First-principles data

At the PBE+D3(BJ) level, ordered K₀.₅Li₀.₅AuS (space group Amm2, no. 38) shows a frequency of the lowest Γ-point optical mode (negative values denote imaginary frequencies) of -143.5 cm-1.
In experiments on LaNbO4 (C2/c), the volume is 13.85 Å³/atom (diffraction). At the SCAN level, lanthanum orthoniobate (LaNbO₄) (space group P4̄m2, no. 115) shows an average volume per atom of 13 Å3/atom.
According to GGA-PBEsol, Ga₂CS (space group P3m1, no. 156) (+3.6% biaxial strain in the (10-10) plane) (remark: doubtful) has a calculated energy band gap of 0.8 eV.
At the GGA-PBEsol level, cubic perovskite ScLaO3 (space group Pm-3m) (on the lattice of ScInO3) shows a bulk elastic modulus of 182 GPa.
According to GGA-PBEsol, LiMgAgSn (space group F4̄3m, no. 216) has a bulk elastic modulus of 59 GPa.
At the GGA-PBE level, G-phase Hf₆Co₁₆Si₇ shows an average volume per atom of 13 Å3/atom.
At the GGA-PBE level, ordered Ga₀.₅Al₀.₅N (space group Pmc2₁, no. 26) (remark: doubtful: it includes the strain energy of another functional's geometry) shows a relative energy vs. Pm ordering of 0.741 meV atom⁻¹.
According to GGA-PBE, Ta₂NbC₃ (space group P3̄m1, no. 164) has an average volume per atom of 11 Å3/atom.
According to GGA-PBEsol, SrCaHfIrO6 (space group I-4) has an a-axis lattice constant of 5.563 Å, a lattice constant c of 8.042 Å, a calculated density of 7.932 g/cc and a mean NN distance of 2.101 Å.
According to GGA-PBE, cerussite (lead(II) carbonate) (space group Pnma, no. 62) (+2% biaxial strain in the (001) plane, other dimensions held) has an electron effective mass of 0.68 mₑ.
At the WC level, Ni₃PtSi₄ (space group Pm, no. 6) shows a near-Fermi-level density of states (DOS, window half-width ≈ 0.2 eV) of 0.306 states/eV per atom.
At the SevenNet-l3i5 (machine-learned potential) level, Pb₃ZrTi₂O₉ (space group P4mm, no. 99) (+2% biaxial strain in the (001) plane) (remark: doubtful: it relaxed to a cell whose proportions differ from the given one's by over 8%) shows an E(ε) − E(0) of 2.534 meV atom⁻¹ and an avg. in-plane stress (+ = tension) of 1.376 GPa.
At the PW91 level, ZrPd₅ (space group F4̄3m, no. 216) (remark: doubtful: it includes the strain energy of another functional's geometry) shows a ΔHf of -0.4 eV per atom.
At the DFT-LDA level, AlZrCN (space group P4/mmm, no. 123) (+1.5% biaxial strain in the (001) plane, other dimensions held) shows a near-Fermi-level density of states (DOS, window half-width ≈ 0.2 eV) of 0.253 states/eV per atom.
Experimentally, unstrained WN2 (R-3m) has a volume of 13.18 Å³/atom (diffraction). According to PET-MAD-S 1.6 (machine-learned potential), tungsten dinitride (WN₂) (space group Fd3̄m, no. 227) (+3% uniaxial strain along [001]) has an average volume per atom of 26 Å3/atom.
According to GW (G₀W₀@PBE), PbBi₂HfO₆ (space group R32, no. 155) (at 6 GPa) has a calculated energy band gap of 1.3 eV.